Simulation summary

| Formula | Space group | Case | Functional | Remark | Result | lab value |
|---|---|---|---|---|---|---|
| hexagonal WMoS2Se2 | P-6m2 | vanadium incorporated on the Mo sublattice, 1 in 4 | PBE+D3(BJ) | - | computed largest gap near EF 0.722 eV; computed energy of the lowest unoccupied state relative to the highest occupied state 0.000 eV | WMoS2Se2 (alloy, P63/mmc): optical gap = 1.74 eV (nanostructure, UV-Vis absorbance) |
| Al3InN4 | Pm-3m | - | HSE06 | - | computed largest gap near EF 3.220 eV; computed energy of the lowest unoccupied state relative to the highest occupied state 3.220 eV | - |
| cubic LiAg3I4 | P-43m | Zn_Li, 1 in 4 | PBEsol | doubtful: the moment doesn't fit the electron count, so bands are partly filled on this k-mesh | computed largest gap near EF 1.403 eV; computed energy of the lowest unoccupied state relative to the highest occupied state 0.000 eV | - |
| rhombohedral Sc3AlN4 | R-3m | - | PBE | - | computed largest gap near EF 0.247 eV; computed energy of the lowest unoccupied state relative to the highest occupied state 0.247 eV | - |
| β-zirconium nitride chloride | - | S_Cl, 1 in 8 | r2SCAN+D3(BJ) | - | computed largest gap near EF 1.894 eV; computed energy of the lowest unoccupied state relative to the highest occupied state 0.000 eV | undoped ZrNCl (R-3m): band gap = 2.5 eV |
| orthorhombic SnSi3O8 | Cmmm | - | HSE06 | - | computed largest gap near EF 5.455 eV; computed energy of the lowest unoccupied state relative to the highest occupied state 5.455 eV | - |
| Cs3ZnBr5 | I4/mcm | - | r2SCAN | - | computed largest gap near EF 4.478 eV; computed energy of the lowest unoccupied state relative to the highest occupied state 4.478 eV | - |
| orthorhombic Ta2O5 (tantala) | Pmmn | Cl_O (site 3 of 3), 10% Cl | PBEsol | doubtful: the moment doesn't fit the electron count, so bands are partly filled on this k-mesh | computed largest gap near EF 2.249 eV; computed energy of the lowest unoccupied state relative to the highest occupied state 0.000 eV | undoped Ta2O5 (Amm2): band gap = 4.0 eV (powder, diffuse reflectance) |
| triclinic SnGeSi2O8 | P1 | - | HSE06@PBE | - | computed largest gap near EF 5.093 eV; computed energy of the lowest unoccupied state relative to the highest occupied state 5.093 eV | - |
| MoO3 (molybdenum(VI) oxide) | - | 2D slab | HSE06@PBE | - | computed largest gap near EF 3.230 eV; computed energy of the lowest unoccupied state relative to the highest occupied state 3.230 eV | - |
| tetragonal Cd5S2Se2Te | I-4m2 | - | HSE06@PBE | - | computed largest gap near EF 1.237 eV; computed energy of the lowest unoccupied state relative to the highest occupied state 1.237 eV | - |
| tetragonal RbTlO | P4/nmm | P_O, 1 in 8 | PBEsol | - | computed largest gap near EF 0.319 eV; computed energy of the lowest unoccupied state relative to the highest occupied state 0.000 eV | - |
| trigonal KAlSiO4 | P31c | Ba_K, 16.7% Ba | r2SCAN | - | computed largest gap near EF 5.105 eV; computed energy of the lowest unoccupied state relative to the highest occupied state 0.000 eV | - |
| GaAlO3 | - | Zn_Ga in a sheet, 1 in 7 | HSE06 | - | computed largest gap near EF 3.422 eV; computed energy of the lowest unoccupied state relative to the highest occupied state 0.000 eV; M_tot per cell 1 μ_B; largest atomic spin magnetic moment 0.178 μ_B | - |
| cubic Na6O2BrCl | Fm-3m | Va_Br[0], 40-atom cell | r2SCAN | - | computed largest gap near EF 1.503 eV; computed energy of the lowest unoccupied state relative to the highest occupied state 0.138 eV | - |
| rhombohedral graphite (carbon) | R-3m | B_C, 3.12% B | GFN1-xTB (tight binding) | - | computed largest gap near EF 0.235 eV; computed energy of the lowest unoccupied state relative to the highest occupied state 0.000 eV | undoped C (diamond, Fd-3m): band gap = 5.5 eV (298 K) |
| tetragonal B2Te5 | I4/m | Sb_Te (4-fold site), 1 in 20 | r2SCAN | - | computed largest gap near EF 0.240 eV; computed energy of the lowest unoccupied state relative to the highest occupied state 0.024 eV | - |
| tetragonal HfO2 (hafnia) | P42/nmc | - | PBEsol | - | computed largest gap near EF 4.557 eV; computed energy of the lowest unoccupied state relative to the highest occupied state 4.557 eV | HfO2 (phase not stated): band gap = 5.8 eV (approximate) |
| trigonal Cu2GaAlO4 | P-3m1 | Va_Ga[0], 32-atom cell | HSE06+D3(BJ) | - | computed largest gap near EF 1.492 eV; computed energy of the lowest unoccupied state relative to the highest occupied state 0.000 eV; M_tot per cell 3 μ_B; largest atomic spin magnetic moment 0.257 μ_B | undoped CuAl0.5Ga0.5O2 (alloy, R-3m): band gap = 2.84 eV (optical absorption) |
| trigonal PbBi4Te7 | P-3m1 | Te_Bi[0] (site 2 of 2), 36-atom cell | PBE+D3(BJ) | - | computed largest gap near EF 0.247 eV; computed energy of the lowest unoccupied state relative to the highest occupied state 0.000 eV | undoped PbBi4Te7 (P-3m1): band gap = 0.2 eV |
| orthorhombic BaSrTi2O6 (BST50) | Amm2 | - | PBE | - | computed largest gap near EF 2.049 eV; computed energy of the lowest unoccupied state relative to the highest occupied state 2.049 eV | Ba0.5Sr0.5TiO3 (alloy, Pm-3m): optical gap = 3.05 eV (film, spin-coated at 5500 rpm on Si(100), annealed 850 C, reflectance Tauc plot) |
| rhombohedral GaAl4N5 | R3m | - | PBEsol | - | computed largest gap near EF 2.836 eV; computed energy of the lowest unoccupied state relative to the highest occupied state 2.836 eV | - |
| rhombohedral TiCoSb (titanium cobalt antimonide) | R3m | Fe_Co, under -2% of biaxial strain in the (111) plane (on the ordered crystal's own axes), 25% Fe | vdW-DF | doubtful: the moment doesn't fit the electron count, so bands are partly filled on this k-mesh | computed largest gap near EF 0.615 eV; computed energy of the lowest unoccupied state relative to the highest occupied state 0.000 eV | - |
| BaSb2O6 | P-31m | neutral Sb vacancy, 27-atom cell | r2SCAN+D3(BJ) | - | computed largest gap near EF 2.045 eV; computed energy of the lowest unoccupied state relative to the highest occupied state 0.840 eV | - |